Computed values

CHGNet 0.3.0 (machine-learned potential) gives ZrTaNbN3 (C2/c) (+1% uniaxial strain along [001]) a V/N of 11.3 Å³/atom. DFT (LDA) predicts that monoclinic Sn4Cu3Au4Pd (C2/m, no. 12) has a V/N of 17.4 Å³/atom. MACE-MPA-0 (machine-learned potential) predicts that orthorhombic NiPdMnFe (Pmmm, no. 47) has a V/N of 13.2 Å³/atom. MACE-MPA-0 (machine-learned potential) gives cubic perovskite TiMgO3 a V/N of 11.4 Å³/atom. As measured, TiMgO3 (R-3) has a volume of 10.25 Å³/atom (diffraction). DFT-PBE gives cubic Laves phase Co2Ti (uniaxial strain ∥ [001]: +1.5%) a V/N of 12.3 Å³/atom. When unstrained Co2Ti (Fd-3m) is measured, the volume is 12.55 Å³/atom (diffraction). DFT-PBEsol gives cubic PdSi (P213, no. 198) a V/N of 14.1 Å³/atom. Experimentally, PdSi (Pnma) has a volume of 14.51 Å³/atom (diffraction). DFT-PBEsol gives trigonal W2Mo (P-3m1, no. 164) a V/N of 15.6 Å³/atom. rigid-ion Morse (force field) gives GeSiO4 (Cmmm) (+1% uniaxial strain along [100]) a V/N of 8.9 Å³/atom. DFT-PBE gives hexagonal BiMn (P63/mmc, no. 194) (ε_biax = -1.5% in the (11-20) plane) a V/N of 23.5 Å³/atom. DFT-PBEsol gives tetragonal TaHfC2 (P4/mmm, no. 123) a V/N of 11.5 Å³/atom. DFT-r2SCAN predicts that rhombohedral VCu3SeS3 (R3m, no. 160) (ε_biax = +0.75% in the (0001) plane) has a V/N of 20.2 Å³/atom. DFT-PBEsol gives cubic SnBaO3 (Pm-3m, no. 221) a V/N of 14.0 Å³/atom. As measured, SnBaO3 (Pm-3m) has a volume of 13.87 Å³/atom (diffraction). DFT (LDA) predicts that Ta2Nb2CN3 (I4/mmm) (at 10 GPa) has a V/N of 10.2 Å³/atom. DFT-PBE predicts that tetragonal TaSbO5 (I4mm, no. 107) has a V/N of 19.0 Å³/atom. DFT-r2SCAN predicts that lonsdaleite Si has a V/N of 20.1 Å³/atom. When Si (Fd-3m) is measured, the volume is 20.02 Å³/atom (diffraction). DFT (LDA) predicts that monoclinic ScCdS2Cl (P2/m, no. 10) has a V/N of 21.2 Å³/atom. PET-OMAD-S (machine-learned potential) gives CuGaO2 (R3m) a V/N of 11.9 Å³/atom. Experimentally, CuGaO2 (R-3m) has a volume of 11.32 Å³/atom (diffraction). revPBE predicts that orthorhombic SiC (Imm2, no. 44) has a V/N of 10.9 Å³/atom. Measurements on SiC (R3m) find a volume of 10.33 Å³/atom (diffraction). PBE+D3(BJ) predicts that trigonal MoWS3Se (P3m1, no. 156) (ε_biax = +1.6% in the (0001) plane) has a V/N of 18.4 Å³/atom. DFT (LDA) gives monoclinic TiWTe4 (Cm, no. 8) a V/N of 24.7 Å³/atom. DFT-r2SCAN gives trigonal MoTaHfC3 (P-3m1, no. 164) (P-3m1 site ordering, fraction of unlike pairs = 0%) a V/N of 11.3 Å³/atom. rigid-ion Morse (force field) predicts that theta-Al2O3 has a V/N of 8.9 Å³/atom. Experimentally, it has a volume of 9.37 Å³/atom (diffraction). DFT-r2SCAN predicts that trigonal Mo3Ti3C2N4 (P-3m1, no. 164) has a V/N of 10.2 Å³/atom. MACE-MPA-0 (machine-learned potential) gives monoclinic NaBaP6 (Cm, no. 8) a V/N of 23.6 Å³/atom.